r2SCAN+rVV10 shifted to the HSE06 gap run on W3MoTe2Se6 (space group P-6m2) finished: calculated absorption edge offset above Eg = 0.60 eV, direct optical absorption onset E_onset at 10 μm⁻¹ = 1.77 eV, direct contribution to the absorption coefficient at 589 nm = 16 per μm, maximum theoretical PV efficiency for a 0.5-micrometer-thick absorber (direct absorption only) = 16.0 %
r2SCAN+rVV10 run on orthorhombic barium tin oxide (BaSn₂O₃) (space group Pca2₁) finished: mean Bader charge on barium atoms = 1.60 e, mean Bader charge on tin atoms = 1.23 e, mean Bader charge on oxygen atoms = -1.35 e
r²SCAN run on BaSrNH (space group R3m) finished: valence-band separation Ev1 − Ev2 = 0.02 eV
r2SCAN+rVV10 run on monoclinic thallium bismuth selenide (Tl₅BiSe₄) (space group C2/m) finished: conduction-band density-of-states effective mass = 0.65 m_e, CB effective density of states at 300 K = 1.3e+19 per cm³, CB1–CB2 separation = 0.97 eV, hole effective mass = 0.42 m_e, hole DOS mass mdh = 0.99 m_e, VB effective density of states at 300 K = 2.5e+19 per cm³
r²SCAN run on HfTiCSb (space group P63mc) finished: ρλ along the worst axis = 17.3 ×10⁻¹⁶ Ω m²
r2SCAN+rVV10 run on GePO3F (space group P21/c) finished: Pugh's ratio B/G = 1.12, longitudinal wave velocity = 3.88 km s⁻¹, transverse elastic wave velocity vt = 2.48 km s⁻¹, average speed of sound = 2.72 km s⁻¹, ΘD = 335 K, theoretical minimum κL = 0.84 W/m-K
r²SCAN run on tetragonal titanium iron antimonide (Ti₁₀FeSb₅) (space group I422) finished: magnitude of the Fe spin magnetic moment with spin-orbit coupling = 2.51 μB
r2SCAN+rVV10 run on triclinic yttrium gold bromide (Y₆AuBr₁₀) (space group P1̄) finished: ρλ along the worst axis = 101 ×10⁻¹⁶ Ω m²
r²SCAN run on monoclinic B1 Bi1 O4 Sr1 (space group C2/m) finished: mean Bader charge on strontium atoms = 1.68 e, mean Bader charge on bismuth atoms = 1.79 e, mean Bader charge on boron atoms = 2.40 e, mean Bader charge on oxygen atoms = -1.47 e
r²SCAN run on rhombohedral Hf₃TaFe₈ intermetallic (space group R3m) finished: shear modulus μ = 102 GPa, elastic modulus (E) = 254 GPa, transverse contraction ratio = 0.24, D_calc = 11.3 g/cm3, B = 165 GPa, universal elastic anisotropy (AU) = 0.09 [experiment: Hf3TaFe8 (alloy, P63/mmc): bulk modulus = 247 GPa (synchrotron X-ray diffraction to 10 GPa)]
r²SCAN run on GdCuOSe (space group P4/nmm) finished: mean Bader charge on gadolinium atoms = 2.06 e, mean Bader charge on copper atoms = 0.35 e, mean Bader charge on oxygen atoms = -1.36 e, mean Bader charge on selenium atoms = -1.05 e
r2SCAN+U run on orthorhombic Ca1 Ni2 O5 (space group Pmmn) finished: me* along a = 0.54 m_e, b-axis electron effective mass = 2.9 m_e, effective electron mass in the c direction = 4.3 m_e
r²SCAN run on davanite (K₂TiSi₆O₁₅) finished: valence-band separation Ev1 − Ev2 = 0.22 eV
r²SCAN run on rhombohedral Ga1 O6 Sb1 Zn2 (space group R3) finished: B0 = 204 GPa
HSE run on Ag3Ni2F7 (space group I4/mmm) finished: size of the largest magnetic moment inside any nickel atomic sphere = 1.74 μB
r2SCAN + spin-orbit coupling run on orthorhombic S1 Se1 Si1 (space group Cmmm) finished: valence-band spin splitting Δv = 0.00 meV, k-linear spin-splitting coefficient of the valence band = 0.00 eV Å, spin splitting ΔCB = 0.00 meV, conduction-band spin-splitting coefficient α = 0.00 eV Å
r2SCAN+U run on triclinic zinc iron tin oxide (ZnFeSn₂O₆) (space group P1) finished: elastic modulus c24 = 13.3 GPa, elastic modulus c25 = -20.4 GPa, elastic modulus c26 = -0.1 GPa, elastic modulus c34 = 6.2 GPa, elastic modulus c35 = -17.1 GPa, elastic modulus c36 = -2.6 GPa
r2SCAN+rVV10 run on triclinic Ba1 Cl6 Te4 (space group P1̄) finished: calculated Eg (direct) = 1.89 eV, calculated band gap with SOC = 1.82 eV
r²SCAN run on Hf3FeAl3Si2 (space group P-62m) finished: B0 = 139 GPa
r²SCAN run on rhombohedral La₃YPt₈ intermetallic (space group R3m) finished: DOS(EF) = 0.28 per eV per atom
r²SCAN run on orthorhombic Mg2 O1 Se1 (space group Pmmn) finished: electron effective mass = 0.27 m_e
r²SCAN run on cubic TiNiPtIn intermetallic (space group F4̄3m) finished: mean Bader charge on titanium atoms = 1.51 e, mean Bader charge on nickel atoms = -0.45 e, mean Bader charge on platinum atoms = -1.54 e, mean Bader charge on indium atoms = 0.49 e
r²SCAN run on Ti6IrPt (space group Pm-3) finished: Js = 0.074 T, spin polarization at the Fermi level = 2 %
r²SCAN run on tetragonal La₂Ga₂Al₅ intermetallic (space group P4/mmm) finished: unscreened free-carrier plasma energy ħω_p = 3.97 eV, minimum unscreened plasma energy over polarizations = 3.24 eV, position of the lowest plasmon resonance = 13.85 eV, αs (opaque sample) = 36 %, visible light transmission (VLT) through a 10 nm film = 10 %, spectral width of the indefinite-permittivity range = 0.00 eV